Simulation summary

| Crystal | Symmetry | Case | experimental value | Functional | Remark | Result |
|---|---|---|---|---|---|---|
| Mo2SSe3 | - | freestanding sheet, uniaxially strained by +3.2% along a shortest lattice vector, transverse dimensions unchanged | - | PET-OMat-S (machine-learned potential) | - | energy relative to the unstrained cell 9.776 meV/atom; uniaxial stress, positive in tension 3.042 N/m |
| InGa5Se6 | Cm | - | - | r2SCAN+D3(BJ) | - | volume 25.3 Å³ per atom |
| InBN2 | R3 | at the lattice parameters of ScBN2 | - | PBEsol | - | mean distance to the nearest neighbour 1.603 Å; mean distance from the In site to its first shell of neighbours 2.230 Å |
| Mo4S3Se5 | P3m1 | ordering with P3m1 symmetry, 15% of pairs unlike | - | GLLB-SC | - | calculated smallest direct gap 1.303 eV |
| BaCaVO4 | I4mm | (100) in-plane biaxial strain of -3% | - | PET-OMat-S (machine-learned potential) | - | energy relative to the unstrained cell 13.66 meV/atom; mean in-plane stress, positive in tension -5.491 GPa |
| AuAg3Sn4 | P2/m | at the lattice parameters of AuCu3Sn4 | - | RPBE | - | calculated band gap 0.00 eV |
| In2GaAlO6 | P-6m2 | (0001) in-plane biaxial strain of +0.5% | - | PBE | - | strain normal to the (0001) plane -0.450 % |
| Nb7Ni6B8 | P6/m | - | - | PBE | - | energy of formation -0.55 eV per atom |
| t-hafnia | - | +1% [001] uniaxial strain | unstrained HfO2 (tetragonal, P42/nmc): density 10 g/cm³ (high-temperature form) | PBEsol | - | lattice constant a 3.548 Å; lattice constant c 5.182 Å; density 10.71 g/cm³; mean distance to the nearest neighbour 2.053 Å; shortest distance from O to its first shell of neighbours 2.053 Å; longest distance from O to its first shell of neighbours 2.053 Å |
| GeMoTe3 | - | freestanding sheet | - | HSEsol | - | largest spin moment on one atom 2.504 μB |
| Mn3NiCu2Al6 | P2/m | at p = 1.5 GPa | - | PBE | - | volume 12.8 Å³ per atom |
| NbOI2 (niobium oxide diiodide) | C2 | -3% [001] uniaxial strain | unstrained NbOI2 (C2): highest zone-centre phonon 612 cm⁻¹ (Raman) | PBE+D3(BJ) | without LO-TO splitting | top optical phonon 442 cm⁻¹ |
| MoMn4SiC | Cmc2_1 | - | - | PBE | - | net moment 0.34 μB per atom |
| GaAlBi2 | P3m1 | - | - | r2SCAN+SOC | - | calculated band gap 0.00 eV |
| MoWS4 | - | freestanding sheet | - | PBE | - | energy of formation -0.89 eV per atom |
| WVS2Se2 | P3m1 | - | - | revTPSS | - | density of states within about 0.2 eV of the Fermi level 0.237 states/eV per atom; spin polarisation near the Fermi level -44.90 %; largest spin moment on one atom 0.811 μB |
| Mg10GaBi | C2 | - | - | SCAN | - | calculated band gap 0.00 eV |
| ThCr2Si2-type LaCo2P2 | I4/mmm | - | ordered moment 0.44 μB (for Co, by neutron diffraction, on a polycrystal) | PBE | - | density of states within about 0.2 eV of the Fermi level 0.723 states/eV per atom; spin polarisation near the Fermi level 38.60 %; largest spin moment on one atom 0.389 μB |
| CuAl2B6 | R-3m | - | - | MACE-MPA-0 (machine-learned potential) | - | elastic constant C44 15.93 GPa; Poisson's ratio (Hill average) 0.377 |
| SiO2 (silica) | I4_1/amd | - | - | BKS (force field) | - | energy relative to the Fddd structure -118.8 meV/atom |
| Y2Ni3PCl | R3m | - | - | MACE-MPA-0 (machine-learned potential) | doubtful: it relaxed to a cell whose proportions differ from the given one's by over 8% | volume 17.9 Å³ per atom |
| KAuO2 (potassium aurate) | Cmcm | - | KAuO2 (Pmmm): volume 15.75 Å³/atom (diffraction) | PBE | - | volume 20.6 Å³ per atom |
| PbHfO2S | Pmm2 | at p = 16 GPa | - | MACE-MPA-0 (machine-learned potential) | - | volume 15.8 Å³ per atom |
| Mg2TiGeO6 | R3 | at the lattice parameters of Mg2SnGeO6 | - | PBE | doubtful | hole mass (harmonic mean over directions) 2.179 m_e |
| NbSe2 | - | sheet, +1.2% biaxial strain in its plane | - | PBE | - | work function 5.58 eV |
| CdBe3SeTe3 | Pmm2 | - | - | HSE06 | - | calculated band gap 2.83 eV |
| GeSb2Te4 | - | sheet | - | HSE03 | - | calculated band gap 0.50 eV |
| TiNbRu2 | P4/mmm | - | - | MS2 | - | volume 15.0 Å³ per atom |
| ZrTiSi2 | Pmmm | at 4 GPa | - | r2SCAN | - | volume 15.7 Å³ per atom |
| HgZrO2Se | P4/mmm | - | - | PBE | - | density of states within about 0.2 eV of the Fermi level 0.310 states/eV per atom |
| 6H-zinc sulphide | - | initial space group P63mc, form 2 | band gap 3.84 eV (6H) | PBEsol | - | calculated smallest direct gap 1.884 eV |
| rock-salt SnTe | Fm-3m | - | bulk modulus 44.7 GPa (cubic, single crystal, 150 K, from single-crystal elastic constants) | r2SCAN | - | bulk modulus 44 GPa |